DFT results

PBEsol gives Ag1 F2 Na1 in R-3m (remark: without LO-TO splitting) a top optical phonon of 318 cm⁻¹. In experiments on Al2Se3 (Cc), the volume is 24.63 Å³/atom (diffraction). PBEsol gives Al2Se3 (aluminum selenide) in R3 a volume of 24 Å³ per atom. rev-vdW-DF2 gives GeSi4C4Sn in R3m an energy of formation of -0.1 eV per atom. SevenNet-l3i5 (machine-learned potential) predicts that LaLuY2O6 in I-42m has an energy of formation of -3.2 eV per atom. LDA (VWN) predicts that C2 Nb1 Ta1 in P4/mmm has a density of states within about 0.2 eV of the Fermi level of 0.342 states/eV per atom and a mean Fermi velocity of 8.519 10⁵ m/s. MACE-MPA-0 (machine-learned potential) gives Ga1 In1 N1 Sb1 in Pmm2 (remark: doubtful: it relaxed to a cell whose proportions differ from the given one's by over 8%; without LO-TO splitting) a top optical phonon of 441 cm⁻¹. PET-OMat-S (machine-learned potential) predicts that C3 Hf2 N1 Zr2 in R-3m (ε_biax = -0.8% in the (10-10) plane) has an energy relative to the unstrained cell of 2.534 meV/atom and a mean in-plane stress, positive in tension of -4.082 GPa. CHGNet 0.3.0 (machine-learned potential) predicts that Bi1 La1 O6 Ru1 Sc1 in R3 has a shear modulus (Hill average) of 28.30 GPa, a Young's modulus (Hill average) of 78.33 GPa, an elastic constant C11 of 188.7 GPa, an elastic constant C12 of 130.6 GPa, an elastic constant C13 of 97.13 GPa and an elastic constant C33 of 99.68 GPa. PET-OMAD-S (machine-learned potential) predicts that Hg2Cd2SeSTe2 in Pmm2 has a lowest optical phonon at the zone centre (negative if imaginary) of 15.06 cm⁻¹. As measured, PtSi (Pnma) has a = 5.577, b = 3.587, c = 5.916 Å (diffraction, on the paper's own axes) and a density of 12.394 g/cm³ (MnP type, X-ray density). PBE predicts that orthorhombic platinum silicide in Pnma has a lattice constant a of 5.660 Å, a lattice constant b of 3.624 Å, a lattice constant c of 5.996 Å, a density of 12.05 g/cm³, a mean distance to the nearest neighbour of 2.438 Å and a shortest distance from Si to its first shell of neighbours of 2.438 Å. PBE+D3(BJ) gives S7 Se1 W4 in Pm a volume of 18 Å³ per atom. EAM (force field) gives Mo3 W1 in P4/mmm (ε_biax = +1.5% in the (001) plane) an energy relative to the unstrained cell of 11.46 meV/atom and a mean in-plane stress, positive in tension of 7.659 GPa. MACE-MPA-0 (machine-learned potential) gives antifluorite rubidium sulfide (ε_biax = -1% in the (001) plane) (remark: without LO-TO splitting) a top optical phonon of 136 cm⁻¹. PBEsol predicts that O4 Si1 Sn1 in Cmmm (ε_biax = +0.75% in the (001) plane) has a lowest optical phonon at the zone centre (negative if imaginary) of 139.9 cm⁻¹ and a mean electronic relative permittivity of 4.112. MACE-MPA-0 (machine-learned potential) predicts that Al3 Co3 Ta1 Ti1 in Pmm2 has a volume of 14 Å³ per atom. In the lab, unstrained SrTiO3 (Pm-3m) shows a volume of 11.91 Å³/atom (diffraction). PBE+U gives cubic SrTiO3 in Pm-3m (-1.2% uniaxial strain along [111]) a volume of 12 Å³ per atom. PBEsol gives TaNO in C2/m (+2.25% uniaxial strain along [010]) a longest distance from N to its first shell of neighbours of 2.187 Å and a mean transverse strain of -0.646 %. PBE predicts that Nb1 O4 V1 in P21/c (non-spin-polarized) has a lattice constant a of 5.568 Å, a lattice constant b of 4.778 Å, a lattice constant c of 5.573 Å, a density of 5.242 g/cm³ and a mean distance to the nearest neighbour of 1.974 Å. Stillinger-Weber (force field) predicts that Cd3HgSTe3 in Pm (+1% biaxial strain in the (100) plane) has a volume of 32 Å³ per atom. PET-OMat-S (machine-learned potential) gives beta1-trinickel silicide (ε_biax = +1% in the (001) plane) (remark: without LO-TO splitting) a top optical phonon of 317 cm⁻¹. RPBE predicts that Co3 Ge2 Si1 Ti3 in P-6 (sheared by +1.5% between the [11-20] and [1-100] axes) has a density of states within about 0.2 eV of the Fermi level of 0.754 states/eV per atom. PBE predicts that Co1 Si4 Ti3 in Pm has a density of states within about 0.2 eV of the Fermi level of 0.574 states/eV per atom. LDA predicts that Al3 Mo1 Ni1 Pt1 in Amm2 (uniaxial strain ∥ [100]: -1.2%) has a density of states within about 0.2 eV of the Fermi level of 0.694 states/eV per atom. MACE-MPA-0 (machine-learned potential) predicts that Al1 La3 O6 in Cm has a bulk modulus of 97 GPa. PBEsol gives cubic Ba2BiTaO6 in Fm-3m (uniaxial strain ∥ [111]: +1%) a volume of 16 Å³ per atom. PBE gives Cu1 Ni1 in Pm-3m a mean Fermi velocity of 2.121 10⁵ m/s, a largest spin moment on one atom of 0.176 μB and an energy relative to the P4/mmm structure of 36.47 meV/atom. When Ag (P63/mmc) is measured, the volume is 18.04 Å³/atom (diffraction). PBE predicts that dhcp silver (P63/mmc before relaxation) has a volume of 18 Å³ per atom. PBE predicts that B2 Mn2 Nd1 in Fddd has a volume of 14 Å³ per atom. PBE predicts that Hf1 Si8 Ti7 in Pmmm (remark: doubtful: it includes the strain energy of another functional's geometry) has an energy of formation of -0.5 eV per atom. vdW-DF-cx predicts that Cr1 N2 Ti1 in P3m1 has a density of states within about 0.2 eV of the Fermi level of 0.666 states/eV per atom, a mean Fermi velocity of 3.371 10⁵ m/s, a spin polarisation near the Fermi level of -18.34 % and a largest spin moment on one atom of 2.062 μB. PBEsol predicts that Hg1 S2 Zn1 in P3m1 (ε_biax = +0.5% in the (10-10) plane) has a lowest optical phonon at the zone centre (negative if imaginary) of 38.67 cm⁻¹. CHGNet 0.3.0 (machine-learned potential) predicts that gamma-germanium telluride in Pnma has an energy relative to the rocksalt structure of 25.31 meV/atom.